Computed values

Compound, Symmetry, Method, Mean atomic volume [A^3/atom], measured
Y4Co3Ni, Pmm2, r2SCAN, 21, -
rhombohedral BiIrS2, "R-3m, #166", r2SCAN, 22, -
weberite-type Ag2MgCrF7, Imma, r2SCAN+U, 13, -
trigonal Mg2ZrPd3, "P-3m1, #164", r2SCAN, 17, -
monoclinic trinickel boride, "P2_1/m, #11", r2SCAN, 9, "Ni3B (Pnma): volume = 9.48 Å³/atom (293 K, diffraction)"
tetragonal UOCl4, "I4/m, #87", r2SCAN+rVV10, 26, -
GdEr4Al15, R-3m, r2SCAN, 19, -
tetragonal NpPd2Ge2, "I4/mmm, #139", r2SCAN, 19, -
tetragonal Ba2Ir3CuSn4, "P-4m2, #115", r2SCAN, 23, -
Ag8Zn2Sn, P2/m, r2SCAN, 18, -
hexagonal CsErS2, "P6_3/mmc, #194", r2SCAN+rVV10, 28, -
TlCeCdBr6, P-31c, r2SCAN+U, 37, -